formula & space group & system & method & remark & result & experiment \\
\hline
A15 Nb$_3$Si & Pm$\bar{3}$n & +3% biaxial strain parallel to (001) & MS2 & - & density of states within about 0.2 eV of the Fermi level 1.234 states/eV per atom & - \\
CaBeSi & F-43m & - & HSE12s & - & lowest optical phonon at the zone centre (negative if imaginary) 312.2 cm⁻¹ & - \\
GaHg$_3$Sr & I4mm & - & optB88-vdW & - & density of states within about 0.2 eV of the Fermi level 0.445 states/eV per atom & - \\
MgZr4Ag & P4/mmm & on the lattice of MgZr4Cu & HSE06 hybrid DFT & - & density of states within about 0.2 eV of the Fermi level 0.532 states/eV per atom & - \\
In4NPAs2 & I-4 & - & PBE0 & - & calculated band gap 0.74 eV & - \\
RhLuF$_6$ & R$\bar{3}$ & - & r2SCAN meta-GGA & - & shear modulus (Hill average) 22.92 GPa; Young's modulus (Hill average) 49.67 GPa; elastic constant C11 41.34 GPa; elastic constant C12 -9.43 GPa; elastic constant C13 21.69 GPa & - \\
Zr$_2$HfCN$_2$ & Immm & - & r2SCAN meta-GGA & - & density of states within about 0.2 eV of the Fermi level 0.256 states/eV per atom; Drude plasma energy (mean over directions) 6.935 eV; resistivity times mean free path, ρλ (mean over directions) 9.763 10⁻¹⁶ Ω m² & - \\
tetrataenite (FeNi) & - & applied [001]–[100] shear of +3.6% & HSE06 hybrid DFT & - & density of states within about 0.2 eV of the Fermi level 0.273 states/eV per atom; spin polarisation near the Fermi level -21.91 %; largest spin moment on one atom 3.426 μB; energy relative to the unstrained cell 3.964 meV/atom; shear stress 3.071 GPa & unstrained Fe0.5Ni0.5 (alloy, Fm-3m): ordered moment 2.6 μB (for Fe, neutron diffraction and magnetometry) \\
InSe & R-3m & - & r2SCAN+D3(BJ) & - & lowest optical phonon at the zone centre (negative if imaginary) 40.93 cm⁻¹ & - \\
VMg$_2$O$_4$ & C2/m & - & r2SCAN meta-GGA & doubtful & mean electron effective mass 4.22 electron masses & - \\
ordered Mg$_{0.25}$Hg$_{0.75}$Se & I$\bar{4}$2m & - & DFT (PBEsol) & - & lowest optical phonon at the zone centre (negative if imaginary) 22.33 cm⁻¹; mean lattice thermal conductivity at 300 K 0.806 W/(m K); lattice thermal conductivity along the c axis at 300 K 0.739 W/(m K); mean lattice thermal conductivity at 300 K with a single isotope of each element 0.808 W/(m K) & - \\
TaInO$_4$ & I4$_1$md & - & PET-OMAD-S (machine-learned potential) & - & mean lattice thermal conductivity at 300 K 9.691 W/(m K); lattice thermal conductivity across the c axis at 300 K 8.460 W/(m K); lattice thermal conductivity along the c axis at 300 K 12.15 W/(m K); mean lattice thermal conductivity at 300 K with a single isotope of each element 9.697 W/(m K) & - \\
Al$_3$Ga$_2$InAs$_4$Sb$_2$ & Cm & uniaxial [100] strain of -1.5% & r2SCAN meta-GGA & without LO-TO splitting & highest zone-center phonon frequency 361 cm⁻¹ & - \\
CaSb$_2$SnO$_6$ & R3 & - & DFT (PBEsol) & - & lowest optical phonon at the zone centre (negative if imaginary) 66.01 cm⁻¹; mean electronic relative permittivity 4.481; long-wavelength refractive index (mean over directions) 2.117; birefringence (extraordinary less ordinary index) -0.078 & - \\
CsSbSTe & R3m & - & r2SCAN meta-GGA & - & lowest optical phonon at the zone centre (negative if imaginary) 14.33 cm⁻¹; mean electronic relative permittivity 9.605; long-wavelength refractive index (mean over directions) 3.099 & - \\
GaB$_4$As$_5$ & Cm & - & DFT-LDA & - & formation energy 0.00 eV per atom & - \\
ordered Pb$_2$Te$_2$Se$_{0.5}$S$_{0.5}$ & P2/m & - & rVV10 & - & volume 32.8 Å³ per atom & - \\
Ta2Mo3 & R-3m & - & HSE06 hybrid DFT & - & elastic constant C33 340.4 GPa; elastic constant C44 137.3 GPa; Poisson's ratio (Hill average) 0.313; longitudinal speed of sound in a polycrystal 5.519 km/s; transverse speed of sound in a polycrystal 2.878 km/s; elastic Debye temperature 377.8 K & - \\
Pt4Ni3PdSi4 & I-42m & - & PET-OMat-S (machine-learned potential) & - & shear modulus (Hill average) 52.08 GPa; Young's modulus (Hill average) 143.9 GPa; highest zone-centre vibration of the computed cell 437.2 cm⁻¹; energy of mixing from PtNiSi and PtPdSi in the P4/nmm structure 13.02 meV/atom; Poisson's ratio (Hill average) 0.381; longitudinal speed of sound in a polycrystal 4.729 km/s & - \\
AuSrBaAs & F$\bar{4}$3m & - & r2SCAN meta-GGA & - & mean electron effective mass 0.16 electron masses & - \\
CuAl$_2$W & P4/mmm & in the WPt$_2$Cu lattice & LAK & - & density of states within about 0.2 eV of the Fermi level 0.528 states/eV per atom & - \\
ordered W$_{0.5}$Mo$_{0.5}$Pt & I4/mmm & - & DFT (PBEsol) & - & resistivity at 300 K 25.3 μΩ cm & - \\
MnGa4 & Im-3m & +1% biaxial strain in the (001) plane & HISS & - & density of states within about 0.4 eV of the Fermi level 0.268 states/eV per atom; largest spin moment on one atom 3.406 μB; energy relative to the unstrained cell 1.006 meV/atom; mean in-plane stress, positive in tension 1.060 GPa & unstrained MnGa4 (cubic PtHg4 type, Im-3m): ordered moment 0.8 μB (for Mn, 1.5 K, neutron powder diffraction) \\
TaFeBa$_2$O$_6$ & Fm$\bar{3}$m & - & r2SCAN meta-GGA & not the ground state & largest spin moment on one atom 4.092 μB & - \\
Br2 F1 H1 Rb4 & #10 & - & r2SCAN meta-GGA & - & density 3.357 g/cm³; mean distance to the nearest neighbour 3.077 Å; lattice constant a 7.742 Å; lattice constant b 4.477 Å; lattice constant c 7.878 Å; β of the conventional cell 109.1 ° & - \\
LaYCu2Ga6 & Amm2 & - & HSE06 hybrid DFT & - & calculated band gap 0.00 eV & - \\
HgPb3S2Te2 & Cm & - & HSE06 hybrid DFT & - & mean electron effective mass 0.18 electron masses & - \\
FeSi$_2$ & P4/mmm & -2.4% biaxial strain parallel to (001) & SG4 & without LO-TO splitting & highest zone-center phonon frequency 553 cm⁻¹ & - \\
Pd2Cl3F5 & Cm & - & DFT (PBEsol) & - & density of states within about 0.4 eV of the Fermi level 0.668 states/eV per atom; highest zone-centre vibration of the computed cell 616.2 cm⁻¹; energy of mixing from PdF4 and PdCl4 in the I41md structure 19.78 meV/atom & - \\
Na2InAsIBr5 & P1 & - & DFT (PBEsol) & doubtful & static dielectric constant 30.1 & - \\
Sn$_2$Ir & Fm$\bar{3}$m & - & WC & - & volume 21.4 Å³ per atom & volume 21.22 Å³/atom (diffraction) \\
PbSn$_2$Si$_5$ & Cmm2 & - & MS0 & - & calculated band gap 0.00 eV & - \\